PBE+U predicts that pyrochlore Er₂V₂O₇ has an average volume per atom of 11.6 Å^3/atom.
MACE-MPA-0 (machine-learned potential) predicts that the Mn-Fe-Pt compound MnFePt₂ (Pmmm) (uniaxial strain ∥ [010]: +1.6%) has an average volume per atom of 14.5 Å^3/atom.
SevenNet-l3i5 (machine-learned potential) predicts that Ba₂ZrSnO₆ (barium zirconium tin oxide) (P4/mmm) has an average volume per atom of 15.0 Å^3/atom.
PET-MAD-S 1.6 (machine-learned potential) gives Ir₂ZnSi₂ (iridium zinc silicide) (P-3m1) an average volume per atom of 14.6 Å^3/atom.
PET-OMAD-S (machine-learned potential) predicts that NaSnP (sodium tin phosphide) (P6₃mc) (+2% (10-10) biaxial strain) has an average volume per atom of 25.8 Å^3/atom.
GGA-PBE gives LaCo₂B₂ (lanthanum cobalt boride) (I4/mmm) an average volume per atom of 13.3 Å^3/atom.
PET-OMat-S (machine-learned potential) predicts that NaSb (P63/mmc) (started as NiAs type) has an average volume per atom of 29.4 Å^3/atom. Measurements on NaSb (P21/c) find a volume of 29.80 Å³/atom (diffraction).
RPBE gives spinel LiTi₂O₄ (Fd-3m) an average volume per atom of 11.1 Å^3/atom. Experiment gives LiTi2O4 (Fd-3m) a volume of 10.55 Å³/atom (diffraction).
GFN1-xTB (tight binding) predicts that moissanite-6H (SiC) (+0.8% (0001) biaxial strain) has an average volume per atom of 11.4 Å^3/atom. Experiment gives unstrained SiC (6-layer polytype, P63mc) a volume of 10.36 Å³/atom (diffraction).
PBE+D3(BJ) predicts that Sc₂Sb₂Se₃Te₃ (R3m) has an average volume per atom of 26.9 Å^3/atom.
rigid-ion Morse (force field) predicts that B1 ZnO has an average volume per atom of 9.1 Å^3/atom. As measured, ZnO (P63mc) has a volume of 11.90 Å³/atom (293 K, diffraction).
GGA-PBE predicts that tetragonal CuMnAs has an average volume per atom of 14.5 Å^3/atom.
MACE-MPA-0 (machine-learned potential) gives Si₇Ge (Cm) an average volume per atom of 20.9 Å^3/atom.
PET-OMat-S (machine-learned potential) gives the Ti-Cu-Al compound TiCuAl (P3m1) an average volume per atom of 14.9 Å^3/atom.
MACE-MPA-0 (machine-learned potential) gives YCuOS (Pmm2) (15 GPa) an average volume per atom of 15.1 Å^3/atom.
DFT-LDA predicts that Si₅Ge₃ (P-43m) has an average volume per atom of 20.3 Å^3/atom.